Simulation summary

At the DFT (PBEsol) level, wurtzite BN (-1.5% biaxial strain parallel to (0001)) (remark: without LO-TO splitting) shows a highest zone-center phonon of 1139 cm-1. When unstrained BN (hexagonal, AA' stacking, P63/mmc) is measured, the highest zone-centre phonon is 1367 cm⁻¹ (infrared spectroscopy).
At the SevenNet-l3i5 (machine-learned potential) level, PbSrCuO3 (space group Imm2) (remark: without LO-TO splitting) shows a highest zone-center phonon of 489 cm-1.
At the DFT (PBE) level, ordered Sc0.5Al0.5N (space group P4/mmm) (-1% biaxial strain parallel to (110)) (remark: without LO-TO splitting) shows a highest zone-center phonon of 638 cm-1.
At the PET-OMat-S (machine-learned potential) level, GeSSe (space group Imma) (remark: without LO-TO splitting) shows a highest zone-center phonon of 320 cm-1.
At the MACE-MPA-0 (machine-learned potential) level, RuTiSi4 (space group R-3m) (remark: without LO-TO splitting) shows a highest zone-center phonon of 355 cm-1.
According to DFT (PBEsol), ordered In0.5Ga0.5Sb (space group P3m1) (remark: without LO-TO splitting) has a highest zone-center phonon of 205 cm-1.
At the PET-OMat-S (machine-learned potential) level, ordered Si0.5Ge2.5Sb4 (space group Pm) (remark: without LO-TO splitting) shows a highest zone-center phonon of 339 cm-1.
At the DFT (r2SCAN) level, NiH (space group Fm-3m) (remark: without LO-TO splitting) shows a highest zone-center phonon of 543 cm-1.
According to DFT (PBEsol), ZnHgS2 (space group P3m1) (remark: without LO-TO splitting) has a highest zone-center phonon of 325 cm-1.
At the RPBE level, cassiterite (SnO2) (+1.5% biaxial strain parallel to (001)) (remark: without LO-TO splitting) shows a highest zone-center phonon of 677 cm-1. When unstrained SnO2 (rutile, P42/mnm) is measured, the highest zone-centre phonon is 779.2 cm⁻¹ (powder, Raman).
At the DFT-LDA level, NiAl (space group R-3m) (remark: without LO-TO splitting) shows a highest zone-center phonon of 366 cm-1.
At the SevenNet-0 (machine-learned potential) level, LuTaO4 (space group Cmmm) (remark: without LO-TO splitting) shows a highest zone-center phonon of 768 cm-1.